First-principles data

[rVV10] Zr2SnAsTe2 (P-4m2) (remark: without LO-TO splitting): highest zone-center phonon = 200 cm-1
[PET-MAD-S 1.6 (machine-learned potential)] Sr3V2O8 (R-3m): volume = 14 Å³/atom [measured: volume 14.10 Å³/atom (diffraction)]
[HSE06 hybrid DFT] B2AsP (Cm) (remark: doubtful: it includes the strain energy of another functional's geometry): energy of mixing from BP and BAs in the P63mc structure = 15.87 meV/atom
[r2SCAN+D3(BJ)-ATM] Ag1 Cd2 Ga1 S2 Se2 (Fmm2) (remark: doubtful): mean electronic relative permittivity = 6.401, long-wavelength refractive index (mean over directions) = 2.530
[BLYP] ordered PbSe0.25Te0.75 (Pmmm) (remark: doubtful: it includes the strain energy of another functional's geometry): formation energy = -0.5 eV/atom
[HSE06 hybrid DFT] C8 Ge3 Mo2 Ti3 (P3m1): density of states within about 0.4 eV of the Fermi level = 0.229 states/eV per atom
[DFT (PBEsol)] Zr2Au2GaAl (P-6m2): volume = 18 Å³/atom
[DFT (PBEsol)] Si2CN4 (Aea2), -2.4% uniaxial strain along [100]: volume = 13 Å³/atom
[DFT (PBEsol)] Al1 Cu2 Ti1 (F-43m): lowest optical phonon at the zone centre (negative if imaginary) = 171.2 cm⁻¹, electron-phonon coupling constant λ = 0.386, electrons' mean free path at 300 K = 4.191 nm
[BEEF-vdW] Cu1 In1 Pt1 Sc1 (F-43m) (remark: without LO-TO splitting): highest zone-center phonon = 209 cm-1
[HSE06+D3] Ba1 O6 S1 Se1 (R3), (0001) biaxial strain, ε∥ = +1.6%, ε⊥ = 0 (remark: doubtful: a control may not isolate what it is meant to, or may not be quite as described): calculated band gap = 5.5 eV
[DFT (PBEsol)] BaNiCl6 (R-3m): volume = 23 Å³/atom
[r2SCAN meta-GGA] K2 Na2 S4 Th1 (C2/m) (remark: doubtful): hole mass (harmonic mean over directions) = 3.505 m_e
[DFT (PBEsol)] Zr2SiGeO8 (I-4m2): lowest optical phonon at the zone centre (negative if imaginary) = 113.2 cm⁻¹, mean electronic relative permittivity = 4.354, long-wavelength refractive index (mean over directions) = 2.087, birefringence (extraordinary less ordinary index) = 0.080
[DFT-LDA] Al1 Co1 Cu1 Ru1 (I4/mmm): magnetic moment = 0.4 μB/atom
[r2SCAN meta-GGA] Hf1 Sb1 Sr1 (I4/mmm): lowest optical phonon at the zone centre (negative if imaginary) = 79.06 cm⁻¹
[r2SCAN meta-GGA] BeCdHgZnS4 (Pm): hole mass (harmonic mean over directions) = 0.409 m_e, shear modulus (Hill average) = 26.85 GPa, Young's modulus (Hill average) = 71.53 GPa, Poisson's ratio (Hill average) = 0.332, longitudinal speed of sound in a polycrystal = 4.566 km/s
[M05-2X] ordered ZnS0.25Se0.5Te0.25 (Amm2): calculated smallest direct gap = 4.163 eV
[DFT (PBEsol)] SrGeV2O8 (P-3) (remark: doubtful: two programs disagree under PBEsol): Poisson's ratio (Hill average) = 0.160
[DFT-LDA] Sn3Si4Ge2C3 (Cm): volume = 18 Å³/atom
[DFT (PBEsol)] IrSnSe (P21/c): transverse speed of sound in a polycrystal = 2.671 km/s, elastic Debye temperature = 325.6 K
[r2SCANh] magnesium aluminate (Cmcm), uniaxially strained by +0.5% along [001]: calculated smallest direct gap = 7.048 eV
[HSE06 hybrid DFT] Mn4 Pd3 Pt1 (P4/mmm) (remark: not the ground state): magnetic moment = 2.4 μB/atom
[optB88-vdW] 1T-TaS2 (P-3m1), +2.4% uniaxial strain along [11-20]: lowest optical phonon at the zone centre (negative if imaginary) = 200.5 cm⁻¹
[HSE06 hybrid DFT] ordered TiSi0.5Ge1.5 (P3m1): formation energy = 0.4 eV/atom
[HSE06 hybrid DFT] ZnInAlS4 (I-4): elastic constant C33 = 62.45 GPa, elastic constant C44 = 35.66 GPa, Poisson's ratio (Hill average) = 0.259, longitudinal speed of sound in a polycrystal = 4.640 km/s, transverse speed of sound in a polycrystal = 2.645 km/s, elastic Debye temperature = 307.8 K
[optB88-vdW+SOC] Fe1 Mn2 Ti3 (P4/mmm): density of states within about 0.2 eV of the Fermi level = 0.868 states/eV per atom, largest spin moment on one atom = 0.572 μB, largest orbital moment on one atom, in size = 0.014 μB
[HSE06 hybrid DFT] Fe1 Ge1 Rh1 Ru1 (F-43m): volume = 13 Å³/atom
[DFT (PBEsol)] In1 Mg2 Ni3 (R-3m) (remark: without LO-TO splitting): highest zone-center phonon = 327 cm-1
[r2SCAN+D3(BJ)] CaZrSi2O7 (C2): volume = 12 Å³/atom [measured: volume 12.38 Å³/atom (diffraction)]
[r2SCAN meta-GGA] Bi1 Pb2 Sr1 (P4/mmm) (remark: without LO-TO splitting): highest zone-center phonon = 121 cm-1
[r2SCAN meta-GGA] Ru1 Ti3 (Immm): lattice constant a = 3.100 Å, lattice constant b = 4.484 Å, lattice constant c = 9.023 Å, density = 6.480 g/cm³, mean distance to the nearest neighbour = 2.613 Å, shortest distance from Ti to its first shell of neighbours = 2.575 Å